{"formula": "CrVO3", "sg": "R-3", "xc": "HSE06", "calculated lowest direct bandgap [eV]": 2.77, "mass density [g/cm³]": 5.09, "energy relative to competing phases [meV per atom]": 5}
{"formula": "Cu2CdSi3Se8", "sg": "C2", "xc": "r²SCAN", "E_f [eV atom⁻¹]": -0.44}
{"formula": "CsCl-type RhZn", "xc": "r²SCAN", "magnetization M [μ_B/atom]": 0.00}
{"formula": "HgCd3Te8", "sg": "R-3", "case": "(3-1-21) surface", "xc": "r2SCAN+rVV10", "surface formation energy [J/m²]": 0.40}
{"formula": "Cs6RbSiAs7S15", "sg": "P1", "xc": "r²SCAN", "magnetization M [μ_B/atom]": 0.00}
{"formula": "CaSiF6", "sg": "P4/nmm", "xc": "r²SCAN", "volume per atom [Å³/atom]": 13.3}
{"formula": "K3CaY3Sc6Ni6Bi8Se3", "sg": "P3m1", "xc": "r²SCAN", "mean specific surface energy of the Wulff polyhedron [J/m²]": 0.39, "proportion of the equilibrium particle surface occupied by the dominant facet type [%]": 70, "flatness of the minimum-surface-energy crystal shape": 4.25, "elongation of the Wulff shape": 1, "sphericity Ψ of the equilibrium particle shape": 0.64, "E_f of a 5 nm nanoparticle [eV atom⁻¹]": -0.842}
{"formula": "Hf5O2N5", "sg": "C2/m", "case": "(101) face", "xc": "r²SCAN", "WF [eV]": 3.61}
{"formula": "CuPt2O6", "sg": "Pnnm", "xc": "r²SCAN", "mass density [g/cm³]": 9.76, "energy relative to competing phases [meV per atom]": 21, "cohesive energy per atom [eV atom⁻¹]": 4.16, "total DOS at the Fermi energy [per eV per atom]": 0.28}
{"formula": "Ti2Mo3S", "sg": "P4/nmm", "xc": "rev-vdW-DF2", "mass density [g/cm³]": 7.33, "energy relative to competing phases [meV per atom]": 94, "total DOS at the Fermi energy [per eV per atom]": 0.53}
{"formula": "orthorhombic Ba2In2O5", "expt.": "volume 16.97 Å³/atom (diffraction)", "xc": "r2SCAN+U", "volume per atom [Å³/atom]": 17.0}
{"formula": "InTi2N2", "sg": "P4/nmm", "xc": "r²SCAN", "modulus of rigidity (G) [GPa]": 55.9, "Young's modulus of elasticity [GPa]": 145}